NaLiO8Cl2 (Amm2) / HSE03 / calculated smallest direct gap: 7.384 eV
rock-salt calcium oxide / GW (G0W0 from PBE) / calculated smallest direct gap: 6.323 eV [experiment: smallest direct gap = 6.88 eV (NaCl type, single crystal, 2 K, direct gap at X point)]
ordered Al0.5In1.5O3 (R3), +0.8% (0001) biaxial strain / HSE03 / calculated smallest direct gap: 2.912 eV
zirconium germanate (Pmma) / TPSS / calculated smallest direct gap: 2.850 eV
VFeSb (F-43m), on the lattice of NbFeSb / GGA-PBEsol / calculated smallest direct gap: 0.830 eV
Sr2HfPbO6 (P4/mmm) / TPSS / calculated smallest direct gap: 1.499 eV
K2SeBr6 (Fm-3m), at 3 GPa / HSE06@PBE / calculated smallest direct gap: 2.828 eV
yttrium oxide (Pbcn) / RPBE / calculated smallest direct gap: 4.490 eV [experiment: Y2O3 (bixbyite, Ia-3): band gap = 5.5 eV]
ordered Hf0.2Zr0.8O2 (I4/m) / GGA-PBE / calculated smallest direct gap: 3.627 eV
CaCl2 (Fm-3m) / HSE06@PBE / calculated smallest direct gap: 6.412 eV [experiment: CaCl2 (Pnnm): band gap = 10.5 eV (single crystal, XPS and quantum yield)]
In2Al4Sb3As3 (Cm) / HSE06@PBE / calculated smallest direct gap: 0.940 eV
ordered K0.8Na0.2Cl (C2/m) / GGA-PBE / calculated smallest direct gap: 5.012 eV
ordered Cd0.5Zn0.5Te (P3m1), +0.75% uniaxial deformation along [11-20] / PBE0@PBE / calculated smallest direct gap: 2.248 eV
tin dioxide (P6_222) / HSEsol / calculated smallest direct gap: 3.541 eV [experiment: SnO2 (rutile, P42/mnm): band gap = 3.8 eV (powder, UV-vis-NIR diffuse reflectance)]
ordered Hf0.5Zr0.5I2Cl2 (P2), cell parameters taken from HfZrBr4Cl4 / GLLB-SC / calculated smallest direct gap: 2.571 eV
MgZnO2 (R3m) / HSE06+D3(BJ)-ATM+SOC / calculated smallest direct gap: 3.383 eV [experiment: MgZnO2 (alloy, P63mc): band gap = 4.5 eV (film)]